[WC] cubic CdSrCs2Cl6 (Fm-3m, #225), ε_biax = +1.6% in the (110) plane: calculated minimum direct band gap = 3.914 eV
[DFT-PBEsol] tetragonal HgSrF4 (P4/mmm, #123) (remark: doubtful: the cell is unstable against strain in DFT): second-order elastic constant C11 = 124.5 GPa, second-order elastic constant C12 = 73.94 GPa, second-order elastic constant C13 = 60.67 GPa, second-order elastic constant C33 = 138.4 GPa, second-order elastic constant C44 = -5.09 GPa
[PET-OMat-S+D3(BJ) (machine-learned potential)] hexagonal molybdenum dinitride (P6_3/mmc, #194), pressure: 5 GPa: average κL at 300 K = 172.7 W/mK, lattice thermal conductivity κ⊥ (normal to c) at 300 K = 177.3 W/mK, κL along the c axis at 300 K = 163.4 W/mK, orientation-averaged phonon thermal conductivity at 300 K for isotopically pure material = 271.0 W/mK
[DFT-PBEsol] rhombohedral CrMgF6 (R-3, #148) (remark: without LO-TO splitting): maximum zone-center phonon frequency (no LO-TO splitting) = 650 cm^-1
[GFN1-xTB (tight binding)] InB3N4 (P-43m) (remark: without LO-TO splitting): maximum zone-center phonon frequency (no LO-TO splitting) = 892 cm^-1
[DFT-r2SCAN] orthorhombic ZnHg3SeTe3 (Pmm2, #25), ε_biax = +0.8% in the (001) plane: cell length a = 4.528 Å, b lattice parameter = 9.058 Å, unit-cell parameter c = 6.305 Å, ρ = 7.249 g/cm3, mean nearest-neighbour distance = 2.676 Å, shortest Zn–X distance (X in the first shell) = 2.642 Å
[DFT-r2SCAN] tetragonal ZnCdMg2Te4 (P-4m2, #115), pressure: 3 GPa: relative volume change = -6.207 %
[evGW0@r2SCAN] GeSi2 (P-3m1): calculated minimum direct band gap = 1.998 eV
[MACE-MPA-0 (machine-learned potential)] NaBaSF (P4/nmm), +3.6% uniaxial strain along [001], other dimensions held: strain energy = 6.081 meV/atom, uniaxial stress σ (positive in tension) = 2.257 GPa
[DFT-r2SCAN] trigonal AlGa7N5As3 (P3m1, #156), ε_biax = -4.5% in the (0001) plane (remark: without LO-TO splitting): maximum zone-center phonon frequency (no LO-TO splitting) = 646 cm^-1
[DFT-PBEsol] cubic MnHfBa2O6 (Fm-3m, #225) (remark: not the ground state; doubtful): hole conductivity effective mass (directional harmonic mean) = 3.644 m₀
[MACE-MPA-0 (machine-learned potential)] rhombohedral TlBa2IO6 (R-3, #148): lowest zone-center optical phonon frequency (negative if imaginary) = 57.45 cm^-1
[DFT (LDA)] rhombohedral BiFeO3 (R3c), +2% biaxial strain in the (10-10) plane: calculated Eg = 1.06 eV
[DFT-r2SCAN] orthorhombic Al5N2As3 (Imm2, #44) (remark: without LO-TO splitting): maximum zone-center phonon frequency (no LO-TO splitting) = 693 cm^-1
[DFT-PBEsol] tetragonal InAu2Pd (P4/mmm, #123): Debye temperature from elastic constants = 186.3 K
[HSEsol] BaSbAs (Amm2), at 3 GPa: atomic volume = 29.5 A^3/atom
[DFT-r2SCAN] Sr2HgO2Cl2 (C2/m), +1% biaxial strain in the (001) plane (remark: without LO-TO splitting): maximum zone-center phonon frequency (no LO-TO splitting) = 604 cm^-1
[HSEsol+SOC] SrPbCu2O2Te2 (P3m1): density of states within about 0.2 eV of the Fermi energy = 0.361 states/eV per atom
[DFT-r2SCAN] trigonal MoHfSi2C4 (P3m1, #156), +2% biaxial strain in (0001), no Poisson relaxation (remark: doubtful: the average over energy may be far from the value at the Fermi level itself, and can even change the other way): density of states within about 0.2 eV of the Fermi energy = 0.325 states/eV per atom
[DFT (LDA)] RhInSn (Ima2): density of states within about 0.4 eV of the Fermi energy = 0.477 states/eV per atom
[DFT (LDA)] rhombohedral ZnHg3Se4 (R3m, #160): atomic volume = 26.5 A^3/atom
[WC] Si3C (P3m1), at 15 GPa: density of states within about 0.2 eV of the Fermi energy = 0.336 states/eV per atom, mean magnitude of the group velocity on the Fermi surface = 6.740 10⁵ m/s
[optB88-vdW] hexagonal Ag2Ti (P6/mmm, #191) (remark: doubtful: it includes the strain energy of another functional's geometry): energy relative to the P4/nmm phase = 133.6 meV/atom
[r2SCAN+SOC] tetragonal vanadium digermanide (I4/mmm, #139): atomic volume = 14.5 A^3/atom
[DFT-r2SCAN] TlSbF4 (C2): lowest zone-center optical phonon frequency (negative if imaginary) = 43.38 cm^-1
[DFT-r2SCAN] SrCaAg2 (Amm2): cell length a = 4.690 Å, b lattice parameter = 4.282 Å, unit-cell parameter c = 11.64 Å, ρ = 4.881 g/cm3, mean nearest-neighbour distance = 3.056 Å
[GW (G0W0 from r2SCAN)] trigonal InSc2N3 (P-3m1, #164), +1% strain applied along the [0001] axis: calculated minimum direct band gap = 3.251 eV
[r2SCAN+D3(BJ)-ATM] trigonal InCdRbBr6 (P312, #149): atomic volume = 35.9 A^3/atom
[PET-MAD-S 1.6 (machine-learned potential)] 2H-gallium monophosphide, ε_biax = -1.5% in the (11-20) plane: atomic volume = 19.8 A^3/atom; vs observed: unstrained GaP (F-43m): volume 20.24 Å³/atom (diffraction)
[DFT-HSE06] orthorhombic indium orthophosphate (Cmmm, #65), shear strain of +5.4% between the [010] and [100] directions: calculated minimum direct band gap = 3.198 eV, strain energy = 4.702 meV/atom, shearing stress = 2.912 GPa
[MACE-MPA-0 (machine-learned potential)] tetragonal CuPdSbO (P4/nmm, #129): formation energy = -0.40 eV atom⁻¹
[B3PW91] 4H-ZnS (P63mc), +6.75% shear strain between [1-100] and [11-20]: calculated minimum direct band gap = 3.538 eV; vs observed: unstrained ZnS (4H, P63mc): band gap 3.85 eV